RbCuMnS2 (rubidium copper manganese sulfide) (space group No. 119), (001) plane strained biaxially by -1.5%; CHGNet 0.3.0 (machine-learned potential); V/N: 22 Å3/atom
wurtzite ZnS (space group P63mc); PET-OMat-S (machine-learned potential); V/N: 20 Å3/atom [expt.: volume = 19.81 Å³/atom (diffraction)]
Nb (space group Im-3m); optB86b-vdW; V/N: 18 Å3/atom [expt.: volume = 18.56 Å³/atom (diffraction)]
Au2Pb (space group Fd-3m), +2.4% biaxial strain in the (110) plane; r2SCAN meta-GGA; V/N: 22 Å3/atom [expt.: unstrained Au2Pb (Fd-3m): volume = 20.75 Å³/atom (diffraction)]
PZT 50/50 (Pb2ZrTiO6) (space group No. 107), (100) plane strained biaxially by -2%; GGA-PBEsol; V/N: 13 Å3/atom
LiInTi2O6 (space group R3); GGA-PBEsol; V/N: 11 Å3/atom
cuprous sulfide (Cu2S) (space group No. 225); AM05; V/N: 14 Å3/atom [expt.: Cu2S (P43212): volume = 15.02 Å³/atom (diffraction)]
zirconium mononitride (ZrN) (space group No. 194); r2SCAN+SOC; V/N: 12 Å3/atom [expt.: ZrN (Fm-3m): volume = 11.99 Å³/atom (diffraction)]
sodium metaphosphate (NaPO3) (space group No. 167); DFT-LDA; V/N: 8 Å3/atom [expt.: NaPO3 (P21/c): volume = 13.00 Å³/atom (diffraction)]
Hf5ZrN6 (hafnium zirconium nitride) (space group No. 10), +1% [010] uniaxial strain; PET-MAD-S 1.6 (machine-learned potential); V/N: 12 Å3/atom
SnGeO4 (space group Cmmm); AM05; V/N: 11 Å3/atom
PbVS3 (lead vanadium sulfide) (space group No. 221); r2SCAN meta-GGA; V/N: 20 Å3/atom
ordered Mg0.5Hg0.5O (space group No. 8); PET-OMat-S (machine-learned potential); V/N: 15 Å3/atom
4H-silicon carbide (space group No. 186), (0001) plane strained biaxially by +1%; DFT-LDA; V/N: 10 Å3/atom [expt.: unstrained SiC (R3m): volume = 10.35 Å³/atom (diffraction)]
LAO (LaAlO3) (space group No. 74), +1% [001] uniaxial strain; GGA-PBEsol; V/N: 11 Å3/atom [expt.: unstrained LaAlO3 (Pm-3m): volume = 11.11 Å³/atom (diffraction)]
Cd3SeTe2 (space group P3m1); GGA-PBE; V/N: 34 Å3/atom
ordered In0.5Ga0.5Te (space group No. 187); PBE+D3(BJ); V/N: 32 Å3/atom
BaAl2HfO6 (barium aluminum hafnium oxide) (space group No. 123); r2SCAN meta-GGA; V/N: 10 Å3/atom
GaLuO3 (gallium lutetium oxide) (space group No. 44); GGA-PBEsol; V/N: 11 Å3/atom
PbSnSSe (space group R3m), +1.6% biaxial strain in the (0001) plane; GGA-PBEsol; V/N: 26 Å3/atom
indium(III) nitride (InN) (space group No. 216); DFT-LDA; V/N: 15 Å3/atom [expt.: InN (P63mc): volume = 15.39 Å³/atom (diffraction)]
GaGeSbSe4 (space group No. 119), pressure: 3 GPa; CHGNet 0.3.0 (machine-learned potential); V/N: 24 Å3/atom
NbTaTi2Si2Ge2 (space group No. 25), (010) plane strained biaxially by +1%; GGA-PBE; V/N: 16 Å3/atom
PbCrO3 (lead chromium oxide) (space group No. 221); PET-OMat-S (machine-learned potential) (remark: not the ground state); V/N: 12 Å3/atom